DFT results

r²SCAN predicts that BaSc2SnO6 (R32) has a formation energy of -2.90 eV per atom.
r²SCAN predicts that 1T-ZrTe2 (remark: doubtful: it includes the strain energy of another functional's geometry) has a formation energy of -1.06 eV per atom. Experimentally, ZrTe2 (P-3m1) has a formation enthalpy of -294.1 kJ/mol (powder, 298.15 K, fluorine combustion calorimetry).
RPBE predicts that TiMo2N3 (P-3m1) (remark: doubtful: it includes the strain energy of another functional's geometry) has a formation energy of -0.81 eV per atom.
r2SCAN+rVV10 gives ReSTe (R3m) (remark: doubtful: it includes the strain energy of another functional's geometry) a formation energy of -0.07 eV per atom.
TPSS gives Sr2HfTiO6 (Pmm2) (remark: doubtful: it includes the strain energy of another functional's geometry) a formation energy of -3.30 eV per atom.
PBE predicts that YScAlN3 (Pmmm) has a formation energy of -1.40 eV per atom.
PET-OMat-S (machine-learned potential) gives Zn3P2 (Ia-3) a formation energy of -0.18 eV per atom. Experimentally, Zn3P2 (P42/nmc) has a formation enthalpy of -160 kJ/mol, or -0.33 eV/atom (298 K, thermochemical tables).
PET-MAD-S 1.6 (machine-learned potential) gives Sn2PbP2 (P-4m2) a formation energy of 0.14 eV per atom.
PBEsol predicts that LuScSi2O7 (C2) has a formation energy of -3.27 eV per atom.
PBE predicts that NiAg2Hg (C2/m) has a formation energy of 0.16 eV per atom.
PET-MAD-S 1.6 (machine-learned potential) predicts that a sheet of Ta2W2MoS10 has a formation energy of -1.06 eV per atom.
PBE gives SnO2 (P3221) a formation energy of -1.12 eV per atom. In experiments on SnO2 (tetragonal, P42/mnm), the formation enthalpy is -580.7 kJ/mol (298 K).